First-principles data

Crystal & Space group & Case & Functional & Result & experiment \\
\hline
Ba2 Mo1 Pd1 Te4 & P1 & - & DFT (r2SCAN) & density 5.91 g cm⁻³; ΔE vs. competing phases 83 meV per atom; energy of cohesion 4.01 eV per atom; electronic density of states at the Fermi level N(EF) 0.16 per eV per atom & - \\
As1 Li1 Mn1 & P4/nmm & - & r2SCAN+rVV10 & cell volume per atom 17.1 Å3/atom & volume = 18.72 Å³/atom (diffraction) \\
B1 Fe1 Mn1 & P6₃mc & (101̄3) surface plane, NM calculation & DFT (PBEsol) & surface formation energy 3.29 J m-2 & - \\
Ge3 Mo1 P5 & P2₁/m & - & r2SCAN+rVV10 & enthalpy of formation -0.11 eV per atom & - \\
CuAsF5 & C2/c & - & r2SCAN+rVV10 & largest local moment 0.74 μB; saturation magnetization 0.00 T; FM stabilisation energy against the most favourable competing order -32 meV per magnetic atom & - \\
Ba8 Ca1 Cd1 Mo2 O24 Ru2 Sc2 & Pmm2 & - & r2SCAN+U+rVV10 & compression modulus 147 GPa & - \\
O3 Ti2 & I4̄2d & double counting: following, bands: r2scan, kelvin: 600 & r2SCAN+DMFT at 600 K, paramagnetic & largest long-lived local moment of the paramagnet along a single axis from dynamical mean-field theory 0.94 μB; maximum root-mean-square z component of the instantaneous local moment in DMFT 1.31 μB & - \\
As1 B21 Ca3 F1 Li3 Na1 & P4/mmm & - & r2SCAN+rVV10 & cell volume per atom 10.7 Å3/atom & - \\